Computed values

Within HSE, the (010) surface of Mg2ZnSi (Amm2) (9.7 Å film) is found to have an electron work function of 4.14 eV.

A (110)-oriented surface of SrZrPd2 (P4/mmm, #123) (film thickness 7.2 Å) was studied in GGA-PBEsol, where its electron work function equals 3.04 eV.

Within r²SCAN, a (11-20)-oriented surface of V3Mo2 (R-3m, #166) (film thickness 4.2 Å) is found to have an electron work function of 4.54 eV.

A sheet of V2Pt3Se5Te5 (Cm) (1 layer) was studied in r2SCAN+rVV10 (remark: doubtful), where its electron work function equals 4.78 eV.

The (100) surface of TiPt3 (I4/mmm) (9.7 Å film) was studied in LDA, where its electron work function equals 5.10 eV. Experimentally, TiPt3 (Pm-3m) has a work function of 5.02 eV (single crystal, (111) face, ultraviolet photoelectron spectroscopy).

Within HSE, the (11-20) surface of NiCu3 (P-6m2) (6.2 Å film) (remark: doubtful) is found to have an electron work function of 4.21 eV.

A (001)-oriented surface of NiCu8 (I4/mmm, #139) (film thickness 3.6 Å) was studied in r2SCAN+rVV10, where its electron work function equals 4.84 eV.

Within HSE, the (11-20) surface of Hf3ZrC2N2 (R3m) (4.8 Å film) is found to have an electron work function of 3.27 eV.

Within optB88-vdW, a (110)-oriented surface of NbNi2Al (P4/mmm, #123) (film thickness 17.6 Å) is found to have an electron work function of 4.26 eV.

Within r²SCAN, a (100)-oriented surface of SrPt2CuGa (I-4m2, #119) (film thickness 4.2 Å) is found to have an electron work function of 3.84 eV.

Within r²SCAN, a (001)-oriented surface of Cr4AlTe8 (F-43m, #216) (film thickness 5.5 Å) is found to have an electron work function of 5.27 eV.

A (100)-oriented surface of ZrNb2VN4 (Imm2, #44) (film thickness 5.9 Å) was studied in r2SCAN+SOC, where its electron work function equals 3.73 eV.